{"formula": "beta-SeCl₄", "xc": "B3LYP", "remark": "it relaxed far from the starting structure", "calculated E_gap [eV]": 4.63}
{"formula": "perovskite DyFeO₃", "experiment": "DyFeO3 (Pnma): band gap = 2.1 eV (nanostructure)", "xc": "HSE06+D3", "remark": "4f levels left out", "calculated E_gap [eV]": 3.62}
{"formula": "potassium red bronze (KMo₃O₉)", "case": "at the r2SCAN geometry", "xc": "G0W0 from r²SCAN, plus r²SCAN's shift by spin-orbit coupling", "calculated E_gap [eV]": 1.38}
{"formula": "barium zirconium sulfide (Ba₃Zr₂S₇)", "sg": "P4₂/mnm", "experiment": "band gap = 1.28 eV (single crystal, 295 K, photoluminescence peak)", "xc": "r²SCANh", "calculated E_gap [eV]": 1.65}
{"formula": "spinel ZnCo₂O₄", "case": "geometry optimized at the r²SCAN+U level", "experiment": "ZnCo2O4 (Fd-3m): optical gap = 2.26 eV (film, optical transmission)", "xc": "DD-RSH-CAM with spin-orbit coupling", "calculated E_gap [eV]": 5.80}
{"formula": "thallium bismuth sulfide (TlBiS₂)", "sg": "R-3m", "case": "geometry from r2SCAN plus rVV10 nonlocal correlation", "experiment": "band gap = 0.4 eV", "xc": "r²SCANh", "calculated E_gap [eV]": 1.00}
{"formula": "Th3N4", "sg": "R-3m", "experiment": "band gap = 1.7 eV", "xc": "HSE06, corrected for spin-orbit coupling", "calculated E_gap [eV]": 2.27}
{"formula": "silver niobium oxide (AgNbO₃)", "sg": "Pbcm", "experiment": "optical gap = 2.8 eV (roughly, at an unstated temperature, by optical absorption, on a polycrystal)", "xc": "r²SCANh", "calculated E_gap [eV]": 2.97}
{"formula": "AgBiP₂S₆", "sg": "P-1", "experiment": "band gap = 1.7 eV (powder, 295 K, diffuse reflectance)", "xc": "PBE0", "remark": "it relaxed far from the starting structure", "calculated E_gap [eV]": 2.81}
{"formula": "rock-salt NaCl", "sg": "Fm-3m", "case": "at the r2SCAN geometry", "experiment": "band gap = 8.5 eV (rock-salt, approximate)", "xc": "G0W0 from HSE06", "calculated E_gap [eV]": 8.82}
{"formula": "CoSb2O6", "sg": "P42/mnm", "experiment": "optical gap = 1.82 eV (powder, UV-visible spectroscopy)", "xc": "DFT-HSE06", "calculated E_gap [eV]": 1.99}
{"formula": "Li₂SiO₃", "sg": "Cmc2₁", "xc": "r²SCANh", "calculated E_gap [eV]": 7.03}
{"formula": "ZnAl₂O₄ spinel", "sg": "Fd-3m", "case": "at the r2SCAN geometry", "xc": "LC-ωPBE", "calculated E_gap [eV]": 11.64}
{"formula": "scheelite-type BaWO4", "sg": "I41/a", "case": "on the r2SCAN structure", "xc": "DD-RSH-CAM with spin-orbit coupling", "calculated E_gap [eV]": 8.22}
{"formula": "SnP2S6", "sg": "R3", "experiment": "band gap = 2.3 eV (layered rhombohedral R3, single crystal, UV-Vis-NIR transmission)", "xc": "r²SCANh", "calculated E_gap [eV]": 2.20}
{"formula": "potassium gold tin sulfide (K₂Au₂SnS₄)", "sg": "P-1", "case": "geometry from r2SCAN plus rVV10 nonlocal correlation", "experiment": "band gap = 2.78 eV", "xc": "an optimally tuned hybrid with spin-orbit coupling", "calculated E_gap [eV]": 3.25}